Computed values

compound, symmetry, theory, bulk modulus [GPa], experiment
ordered In0.125Ga0.875As, #216, r2SCAN meta-GGA, 70, -
liberite (lithium beryllium silicate), -, r2SCAN meta-GGA, 116, -
Pt3SnBi2, Cmcm, r2SCAN meta-GGA, 123, -
ZnFe, #123, r2SCAN meta-GGA, 139, -
ScBiS3, #161, r2SCAN+rVV10, 68, -
Y5AuSe4, I4/m, r2SCAN+rVV10, 79, -
Y2PbO2, #139, r2SCAN+rVV10, 69, -
NiLi4Si2O7, #9, r2SCAN+U, 90, -
MoAl2O6, #136, r2SCAN meta-GGA, 234, -
SnV3O9, P-1, r2SCAN+U, 39, -
AlSc4N3, #194, r2SCAN meta-GGA, 147, -
Sm2NiPtO6, P21/c, r2SCAN+U, 188, -
X1-thulium oxyorthosilicate, -, r2SCAN meta-GGA, 116, -
NiGeF6, #148, r2SCAN meta-GGA, 42, -
beta-cadmium(II) hydroxide, -, r2SCAN+D4, 53, "bulk modulus = 37.6 GPa (powder, 300 K, X-ray diffraction in a diamond anvil cell)"
alpha-PbO2-type germania, -, r2SCAN meta-GGA, 263, "bulk modulus = 256 GPa (powder, diamond-anvil X-ray diffraction)"